First-principles data

DFT (LDA) predicts that Ti2VSnSe8 (space group P-3m1) has an average DOS within approximately ±0.4 eV of the Fermi level of 0.452 states/eV per atom, a spin polarization near the Fermi level of 26.38 % and a largest local magnetic moment (spin contribution) of 1.062 μ_B.
LAK gives a 2D sheet of PbSe (lead selenide) a hole conductivity effective mass (directional harmonic mean) of 0.143 mₑ.
DFT (r2SCAN) gives a sheet of NbTe2 an E_vac − E_F of 4.7 eV.
vdW-DF2 predicts that TlSbGe2N4 (space group I-4, No. 82) (on the lattice of TlYGe2N4) has a calculated electronic band gap of 0.0 eV.
PET-OMAD-S (machine-learned potential) predicts that Sc3AlIn2N6 (space group C2/m, No. 12) has an atomic volume of 11 Å³ per atom.
DFT (PBEsol) predicts that KPbAs (space group P42/mmc) has a lowest optical-branch frequency at the BZ center (negative for an imaginary mode) of -118.1 cm^-1.
PW91 predicts that W2N (ditungsten nitride) (space group P-31m, No. 162) (+2% biaxial strain in the (0001) plane) has an average DOS within approximately ±0.2 eV of the Fermi level of 0.458 states/eV per atom.
DFT (PBEsol) predicts that SnZn4S5 (space group I-4m2, No. 119) (remark: doubtful) has an electron effective mass of 0.64 mₑ.
PBE+D3(BJ) predicts that HfPtTe4 (space group P2/m, No. 10) has a mean Te-site bond distance (CN = 3) of 2.807 Å.
GW (G0W0 from PBE) predicts that Na3Cl2Br (space group I4/mmm, No. 139) has a calculated electronic band gap of 7.5 eV.
SevenNet-l3i5 (machine-learned potential) predicts that Na3Fe3GeO8 (space group P2/m) has a lowest optical-branch frequency at the BZ center (negative for an imaginary mode) of 118.7 cm^-1.
DFT (PBE) gives YIn3 (space group Pm-3m, No. 221) (at 10 GPa) an atomic volume of 22 Å³ per atom. In the lab, YIn3 (Pm-3m) at ambient pressure shows a volume of 24.33 Å³/atom (diffraction).